Compound & Space group & System & Theory & Remark & Result & lab value \\
\hline
Ni2Pt3CoFe2 & Pmmm & V(Ni)^{0} center (next to 4 Co, 4 Fe and 4 Pt), supercell of 32 atoms & PBEsol & - & near-Fermi-level density of states (DOS, window half-width ≈ 0.4 eV) 0.843 states/eV per atom; spin polarization near EF -37.53 %; total spin moment per cell 40.55 μB; maximum atom-resolved spin moment 3.072 μB & - \\
Al2InBAs4 & R3m & (11-20) face, film thickness 9.8 Å & HSE12 & - & computed VBM–CBM gap 1.24 eV & - \\
Ag2GeTe3 & Cmc21 & - & HSE06 & - & computed VBM–CBM gap 0.74 eV & Ag2GeTe3 (phase not stated): band gap = 0.25 eV (thermal gap, transport) \\
KCsS & Pnma & - & SCAN & - & mean atomic volume 34.8 A^3/atom & - \\
Ga4In4SSe7 & Cm & Cd(Ga) center (site 1 of 4), 1 in every 8 substituted & r2SCAN+D3(BJ) & - & cell parameter a 32.94 angstrom; b-axis lattice constant 3.905 angstrom; length of lattice vector c 6.784 angstrom; average bond length at the dopant site (4 nearest neighbors) 2.647 angstrom; atomic volume change ΔΩ/Ω0 0.124 % & - \\
Al3CuRu & I4mm & (110) face, film thickness 8.8 Å & BLYP & doubtful: it includes the strain energy of another functional's geometry & surface energy per unit area 0.58 J/m^2 & - \\
Sn2Mg & R32 & Mn(Mg) center, 1 in every 8 substituted & PBEsol & doubtful & near-Fermi-level density of states (DOS, window half-width ≈ 0.4 eV) 0.478 states/eV per atom & - \\
CrIrSc2O8 & Cmmm & Cl(O) center (next to 1 Cr and 2 Sc), Cl doping level: 6.25% & r2SCAN & - & near-Fermi-level density of states (DOS, window half-width ≈ 0.4 eV) 0.253 states/eV per atom; spin polarization near EF 51.98 %; total spin moment per cell 7 μB; maximum atom-resolved spin moment 1.789 μB & - \\
Mg2InSbO6 & R3 & - & DD-PBE0 & - & computed width of the largest electronic gap close to EF 5.067 eV; computed HOMO-LUMO energy gap ΔEHL 5.067 eV & - \\
lanthanum(III) tungstate (La2W3O12) & C2/c & Cu(W) center (4-fold site), 1 in every 6 substituted & r2SCAN+rVV10 & - & energy of substitution 12.19 eV & - \\
Ag3SiTe4 & I-42m & Ga(Si) center, 1 in every 5 substituted & LDA & doubtful: it includes the strain energy of another functional's geometry & energy of substitution -0.52 eV & - \\
LaAuGa2 & R-3m & Si substituting for Ga, 1 in 16 & vdW-DF-cx & doubtful: it includes the strain energy of another functional's geometry & energy of substitution 0.01 eV & - \\
MoN & Pm-3m & C substituting for N, 1 in 12 & HISS & - & near-Fermi-level density of states (DOS, window half-width ≈ 0.4 eV) 0.247 states/eV per atom & - \\
HfSi2C3 & Imm2 & (100) face, film thickness 8.0 Å & PBEsol & - & conduction band minimum below the vacuum level 3.63 eV & - \\
La4PSb2As & Cmmm & - & SevenNet-l3i5 (machine-learned potential) & - & mean atomic volume 32.0 A^3/atom & - \\
GaIrZr4 & I422 & B(i)^{0} center, supercell of 24 atoms & SG4 & - & near-Fermi-level density of states (DOS, window half-width ≈ 0.4 eV) 1.020 states/eV per atom & - \\
Na2CsH2F & Immm & (010) face, film thickness 4.6 Å & HISS+SOC & - & computed direct band gap 4.517 eV & - \\
Sn2PtIrMn2 & P-4m2 & - & PBEsol & doubtful & net spin moment 1.13 μB per atom & MnPt0.5Ir0.5Sn (alloy, cubic half-Heusler, F-43m): saturation moment per atom = 0.9267 μB (5 K, SQUID-VSM isothermal magnetisation) \\
AlCu5Ni6 & Immm & Ag(Cu) center (site 3 of 3), 1 in every 15 substituted & PBEsol & - & near-Fermi-level density of states (DOS, window half-width ≈ 0.4 eV) 1.124 states/eV per atom & - \\
Co6Fe3Y2Lu & R-3m & - & r2SCAN & - & near-Fermi-level density of states (DOS, window half-width ≈ 0.4 eV) 0.703 states/eV per atom; spin polarization near EF -53.61 %; maximum atom-resolved spin moment 2.775 μB & - \\
ZrZn2F8 & C2/m & - & WC & - & electron effective mass m* 0.69 mₑ & - \\
Al6Rh5Ru & Immm & - & r2SCAN & - & mean atomic volume 13.2 A^3/atom & - \\
Ni2PdPtFe6 & P4mm & (110) face, film thickness 3.7 Å & AM05 & doubtful: it includes the strain energy of another functional's geometry & surface energy per unit area 2.69 J/m^2 & - \\
HfSeTe & P-3m1 & - & rev-vdW-DF2 & - & near-Fermi-level density of states (DOS, window half-width ≈ 0.2 eV) 0.213 states/eV per atom & - \\
FeCoSi & Pnma & (010) surface, 5.6 Å film & PBEsol+DMFT & - & largest long-lived d-shell local moment in the paramagnetic state 2.099 μB; largest instantaneous d-shell magnetic moment 2.456 μB & - \\
Al4N2PAs & P3m1 & (11-20) face, film thickness 8.8 Å & PBEsol & - & IP 4.86 eV & - \\
LaPtGa2Al4 & P4/mmm & - & r2SCAN+rVV10 & - & near-Fermi-level density of states (DOS, window half-width ≈ 0.4 eV) 0.201 states/eV per atom & - \\
Ga4TeSe3 & Pmn21 & S(Te) center, 1 in every 4 substituted & MACE-MPA-0+D3(BJ) (machine-learned potential) & - & energy of substitution -0.79 eV & - \\
YbPdIr & Imma & - & r2SCAN & - & volumetric mass density 14.79 g cm⁻³; b-axis lattice constant 5.343 angstrom; length of lattice vector c 7.743 angstrom; mean separation ⟨d⟩ between palladium and its 6 closest neighbors 2.676 angstrom & - \\
AgY5S4 & C2/m & - & PBEsol & - & mean atomic volume 21.2 A^3/atom & - \\
orthorhombic zinc silicon nitride & - & Nb(Si) center, 1 in every 8 substituted & r2SCAN & - & energy of substitution 2.76 eV & - \\
MoW3S4Se2Te2 & P3m1 & P(S) center (site 4 of 4), 1 in every 16 substituted & r2SCAN+D3(BJ) & doubtful & total spin moment per cell 0.195 μB; maximum atom-resolved spin moment 0.023 μB & - \\